Computed values

Crystal, Symmetry, Functional, Average volume per atom [Å^3/atom], experiment
ScZrNiPt, F-43m, DFT-r2SCAN, 17.2, -
hexagonal Ca₃AgAl₃Sn₂, P6̄2m, DFT-r2SCAN, 23.4, -
tetragonal CeAg₂UO₂Se₂, P4mm, DFT-r2SCAN, 19.3, -
triclinic C₁₅H₁₃N₃O₅, P1̄, r2SCAN+rVV10, 9.1, -
hexagonal Pt₂ZrIn, P6₃/mmc, DFT-r2SCAN, 18.7, -
PuCuPF, P4/nmm, DFT-r2SCAN, 15.5, -
tetragonal RbBa₂Ni₂F₁₁, I4/mmm, r2SCAN+U, 16.1, -
CsLiSi2O5, P21, DFT-r2SCAN, 14.3, -
orthorhombic CsAcMnSe₃, Cmcm, r2SCAN+rVV10, 34.6, -
monoclinic NiRuP₄, P2/m, DFT-r2SCAN, 14.3, -
BaCuThS4, P21/m, DFT-r2SCAN, 23.5, -
tetragonal Mo₈Fe, I4/mmm, DFT-r2SCAN, 15.3, -
tetragonal Ti₃Rh₄Zn, P4/mmm, DFT-r2SCAN, 14.3, -
tetragonal Ca₂GaSn₂, P4/mbm, DFT-r2SCAN, 27.2, -
tetragonal C₂₄H₂₀O₄PRe, I4̄, r2SCAN+rVV10, 10.2, -
hexagonal TlScSe₂, P6₃/mmc, r2SCAN+rVV10, 25.6, -
tetragonal CsRbPuCl₄, I4mm, r2SCAN+rVV10, 36.4, -
monoclinic BaSr₃P₂Br₂, Cm, r2SCAN+rVV10, 32.7, -
tetragonal NaTlRhF₆, P4₂nm, DFT-r2SCAN, 15.5, -
K3PrDy2Te6, C2/m, r2SCAN+rVV10, 35.6, -
monoclinic FeNi₂Pt₈, C2/m, DFT-r2SCAN, 14.3, -
monoclinic C₁₆H₁₂BrNO₃, P2₁, r2SCAN+rVV10, 10.1, -
monoclinic Y₆ZnSe₃S₂, C2/m, DFT-r2SCAN, 23.3, -
trigonal InAl₂Ge₂, P3̄m1, DFT-r2SCAN, 21.4, -
tetragonal Y₅Pt₂As, I4/mcm, DFT-r2SCAN, 24.5, -
orthorhombic YFe₇Co₅, Imm2, DFT-r2SCAN, 12.8, -
orthorhombic La₆Co₂Ge, Immm, DFT-r2SCAN, 27.9, -
TmCu3S3, R-3, DFT-r2SCAN, 17.1, -
monoclinic ordered SnSe₁.₅S₀.₅, Pm, r2SCAN+rVV10, 25.5, -
orthorhombic calcium dialuminate (CaAl₄O₇), Pmn2₁, DFT-r2SCAN, 13.3, "CaAl4O7 (C2/c): volume = 12.42 Å³/atom (295 K, diffraction)"
hexagonal La₂NiCuGe₂, P6̄m2, DFT-r2SCAN, 21.7, -
BaBeAsH, P4/nmm, DFT-r2SCAN, 19.3, -